Calculated properties

crystal; space group; system; method; calculated band-gap energy [eV]; experiment
MnFeNi2; #44; (001)-plane biaxial strain: +1.5%, cell clamped out of plane; GGA-PBEsol; 0.00; -
rhombohedral BiAlO3; -; under uniaxial strain of -2.4% in the [0001] direction; PW91; 2.88; -
Cs2SnGeBr6; #83; (100)-plane biaxial strain: +2.4%, cell clamped out of plane; GGA-PBEsol; 0.41; unstrained Cs2SnGeBr6 (alloy, Pm-3m): band gap 1.9 eV (diffuse reflectance)
B2NP; #187; -; HSEsol; 0.00; -